Simulation summary

We ran r2SCAN+SOC on BaRh2 (space group Fd-3m) and found that its cell volume per atom is 20 Å^3/atom.
We ran DFT (PBEsol) on Zr2HfCN2 (space group P-3m1) and found that its ΔHf is -1.6 eV per atom.
We ran DFT (PBEsol) on CsCl-type KBr and found that its Poisson's ratio (Voigt–Reuss–Hill average) is 0.277, its longitudinal acoustic velocity (polycrystalline average) is 3.112 km/s, its polycrystalline transverse sound velocity is 1.728 km/s and its elastic-constant Debye temperature TD is 183.4 K. Experimentally, KBr (Fm-3m) has a Poisson's ratio of 0.283 (298.15 K). Experimentally, KBr (NaCl structure, Fm-3m) has a longitudinal speed of sound of 3.032 km/s (polycrystal, derived from elastic constants and density, VRH average). Experimentally, KBr (cubic, Fm-3m) has a Debye temperature of 174 K. Experimentally, KBr (rock salt, Fm-3m) has a transverse speed of sound of 1.696 km/s (single crystal, 300 K, Hill average of single-crystal constants, ultrasonic pulse).
When NaCl-type ScSb (at 1.5 GPa) is calculated with DFT-LDA, the cell volume per atom is 23 Å^3/atom. In experiments on ScSb (Fm-3m) at ambient pressure, the volume is 24.87 Å³/atom (diffraction).
We ran r2SCAN meta-GGA on zinc-blende AlP (space group F-43m) (+2% uniaxial strain along [111]) and found that its cell volume per atom is 21 Å^3/atom.
When LiBSiO4 (space group I-4) (at 5 GPa) is calculated with PET-OMat-S (machine-learned potential), the lattice thermal conductivity (κxx + κyy + κzz)/3 at room temperature is 29.23 W/mK, the in-plane (⊥ c) lattice thermal conductivity at room temperature is 29.43 W/mK, the c-axis phonon thermal conductivity κph at room temperature is 28.82 W/mK and the lattice thermal conductivity (κxx + κyy + κzz)/3 at room temperature with one isotope per element is 29.92 W/mK.
We ran DFT (PBE) on Zr2RuC (space group P63/mmc) and found that its N(E) within ~0.2 eV of EF is 0.677 states/eV per atom.
We ran DFT-LDA on CsYTe2 (space group R-3m) and found that its ΔHf is -1.4 eV per atom.
We ran DFT (PBEsol) on alpha-quartz SiO2 (+1.5% biaxial strain in the (0001) plane) and found that its cell parameter a is 5.033 Å, its lattice constant c is 5.443 Å, its density is 2.507 g cm⁻³, its average nearest-neighbor distance is 1.621 Å, its smallest first-neighbour distance of oxygen is 1.621 Å and its d_max from O to its first coordination shell is 1.624 Å. Measurements on unstrained SiO2 (P3221) find a = 4.912, c = 5.404 Å (diffraction). Measurements on unstrained SiO2 (β-quartz (low-temperature form, trigonal), P3121) find a density of 2.65 g/cm³ (293 K).
We ran PBE+D3(BJ) on NiAs-type AuSn (at 2 GPa) and found that its cell volume per atom is 23 Å^3/atom. When AuSn (P63/mmc) at ambient pressure is measured, the volume is 22.35 Å³/atom (diffraction).
We ran GW (G0W0 from PBE) on 2H-SnS2 (space group P-3m1) and found that its calculated minimum direct band gap is 2.461 eV. Measurements on it find a smallest direct gap of 2.88 eV (CdI2 type (C6), direct transition, optical absorption).
When B1 TiC (at 3 GPa) is calculated with DFT (PBEsol), the cell volume per atom is 10 Å^3/atom. Experiment gives TiC (Fm-3m) at ambient pressure a volume of 10.13 Å³/atom (diffraction).
When Ti2CuGa (space group I4/mmm) is calculated with MACE-MPA-0 (machine-learned potential), the C44 is 89.60 GPa, the Poisson's ratio (Voigt–Reuss–Hill average) is 0.313, the longitudinal acoustic velocity (polycrystalline average) is 5.219 km/s, the polycrystalline transverse sound velocity is 2.725 km/s and the elastic-constant Debye temperature TD is 366.7 K.
We ran WC on A-type La2O3 (-3.6% uniaxial strain along [0001]) and found that its reciprocal of the direction-averaged inverse hole effective mass is 1.633 m_e.
We ran EAM (force field) on AgCuAl2 (space group R3m) (remark: doubtful: it relaxed to a cell whose proportions differ from the given one's by over 8%) and found that its cell volume per atom is 16 Å^3/atom.
We ran PET-MAD-S 1.6+D3(BJ) (machine-learned potential) on RbN3 (space group P4/mmm) (remark: without LO-TO splitting) and found that its ω_max(Γ) is 2165 cm⁻¹. Measurements on RbN3 (I4/mcm) find a highest zone-centre phonon of 2008 cm⁻¹ (infrared).